{"formula": "Lu₂Fe₃O₇", "sg": "P6₃/mmc", "xc": "r2SCAN meta-GGA", "magnetic moment per atom [μB/atom]": 0.00}
{"formula": "Fe3In3Sn4", "sg": "Im-3m", "case": "(110) surface", "xc": "r2SCAN meta-GGA", "remark": "perhaps lowered by a distortion", "surface energy per unit area [J/m^2]": 0.77}
{"formula": "Mn₂Fe₃", "sg": "C2/c", "case": "(113̄)-oriented surface", "xc": "r2SCAN meta-GGA", "surface energy per unit area [J/m^2]": 1.85}
{"formula": "trirutile Cr₂WO₆", "observed": "ordered moment = 2.1 μB (tetragonal, for Cr, neutron diffraction)", "xc": "r2SCAN+U", "maximum local magnetic moment [μB]": 2.40, "magnetization [T]": 0.00, "FM stabilisation energy against the most favourable competing order [meV per magnetic atom]": -10}
{"formula": "Ta₂CoB₂", "sg": "P4/mbm", "xc": "r2SCAN meta-GGA", "remark": "the magnetic order is undecided", "magnetic moment per atom [μB/atom]": 0.00}
{"formula": "ScV₂O₆", "sg": "Cm", "xc": "HSE06 hybrid DFT", "calculated band-gap energy [eV]": 2.10}
{"formula": "LiLa₂FeO₆", "sg": "R3̄", "xc": "HSE06 hybrid DFT", "ΔEf [eV atom⁻¹]": -2.54}
{"formula": "K3V3O8", "sg": "P-3m1", "xc": "G0W0@HSE06", "G0W0/HSE06 lowest spin-allowed direct bandgap [eV]": 3.39, "CBM spin splitting ΔE_CBM (G₀W₀/HSE06) [eV]": 0.00, "Eg (G0W0/HSE06) [eV]": 3.38, "exchange splitting of the valence band maximum from G0W0 on top of HSE06 [eV]": 0.00}
{"formula": "TiTa₈", "sg": "I4/mmm", "xc": "r2SCAN meta-GGA", "average volume per atom [Å3/atom]": 17.9}
{"formula": "ZrSeS", "sg": "P3m1", "xc": "r2SCAN+rVV10", "ΔEf [eV atom⁻¹]": -1.69}
{"formula": "ZrTi2O6", "sg": "P1", "observed": "ZrTi2O6 (srilankite, Pbcn): density = 4.77 g/cm³", "xc": "r2SCAN+U", "theoretical density [g cm⁻³]": 4.78, "signed distance to the hull of all other phases (positive above) [meV/atom]": 31}
{"formula": "ScRh₂Si₂", "sg": "I4/mmm", "case": "(103)-oriented surface", "xc": "r2SCAN meta-GGA", "surface energy per unit area [J/m^2]": 1.78}
{"formula": "TaAu₂", "sg": "P6/mmm", "case": "(112̄1)-oriented surface", "xc": "r2SCAN meta-GGA", "E_vac − EF [eV]": 4.35}
{"formula": "Fe₃Zn₅", "sg": "Cmmm", "xc": "r2SCAN meta-GGA", "K0 [GPa]": 126}
{"formula": "Sr₂FePdO₆", "sg": "R3̄", "xc": "HSE06 hybrid DFT", "calculated band-gap energy [eV]": 0.00}
{"formula": "Nb₅Te", "sg": "Cmmm", "xc": "r2SCAN meta-GGA", "magnetic moment per atom [μB/atom]": 0.00}
{"formula": "TiNiP", "sg": "Pnma", "xc": "r2SCAN meta-GGA", "theoretical density [g cm⁻³]": 6.19, "signed distance to the hull of all other phases (positive above) [meV/atom]": -111, "E_coh [eV atom⁻¹]": 5.37, "DOS at EF [per eV per atom]": 0.62}
{"formula": "Mn₂Ir₄GaGe", "sg": "R3̄m", "case": "double counting: fixed, bands: pbesol, kelvin: 600", "xc": "PBEsol+DMFT at 600 K with a fixed double counting", "magnetic-ion PDOS normalized to the total DOS at the poorer DMFT gap edge (0 when the gap is absent or determined by a wide band) [%]": 0.00, "average long-lived magnetic moment of the Mn atoms from DMFT [μB]": 3.80}
{"formula": "CuGeAsSe", "sg": "R3m", "xc": "r2SCAN meta-GGA", "calculated band-gap energy [eV]": 0.00}
{"formula": "SbSiTe₃", "sg": "R3̄", "xc": "an optimally tuned hybrid (PBE-based, with a spin-orbit correction)", "offset of the lowest direct gap above the band gap, calculated with the optimally tuned hybrid [eV]": 0.00}
{"formula": "MgBe₂Se₃", "sg": "Cc", "xc": "r2SCAN+rVV10", "G [GPa]": 35, "Young's modulus E [GPa]": 91}
{"formula": "AgAu₇Al₂", "sg": "I4/mmm", "case": "(118)-oriented surface", "xc": "r2SCAN meta-GGA", "surface energy per unit area [J/m^2]": 0.92}
{"formula": "ZnCoFe4O8", "sg": "F-43m", "observed": "ZnCoFe4O8 (alloy, Fd-3m): band gap = 1.31 eV (diffuse reflectance)", "xc": "HSE06 hybrid DFT", "calculated band-gap energy [eV]": 1.88}
{"formula": "CuScSeS", "sg": "P3m1", "xc": "r2SCAN meta-GGA", "G [GPa]": 33, "Young's modulus E [GPa]": 88}
{"formula": "Ti₈O₁₃", "sg": "R3̄", "xc": "r2SCAN meta-GGA", "magnetic moment per atom [μB/atom]": 0.00}
{"formula": "ScCo", "sg": "Pm3̄m", "xc": "r2SCAN meta-GGA", "K0 [GPa]": 101}
{"formula": "Li₂Ca₄Si₄O₁₃", "sg": "P1̄", "xc": "HSE06 hybrid DFT", "calculated band-gap energy [eV]": 6.28}
{"formula": "Sr2AsF", "sg": "Pmmn", "xc": "r2SCAN meta-GGA", "theoretical density [g cm⁻³]": 4.18, "signed distance to the hull of all other phases (positive above) [meV/atom]": 33, "E_coh [eV atom⁻¹]": 4.23}
{"formula": "Li₂Pt₂H₅", "sg": "Imma", "xc": "r2SCAN meta-GGA", "average volume per atom [Å3/atom]": 8.8}
{"formula": "Cu₇Ag", "sg": "Pmmm", "xc": "r2SCAN meta-GGA", "theoretical density [g cm⁻³]": 9.39, "signed distance to the hull of all other phases (positive above) [meV/atom]": 50, "E_coh [eV atom⁻¹]": 3.72, "DOS at EF [per eV per atom]": 0.27}
{"formula": "ordered CuAlSe₁.₅S₀.₅", "sg": "C2", "xc": "r2SCAN+rVV10", "average volume per atom [Å3/atom]": 20.5}
{"formula": "Cu5O2(AsO4)2", "sg": "P-1", "xc": "r2SCAN meta-GGA", "average volume per atom [Å3/atom]": 11.5}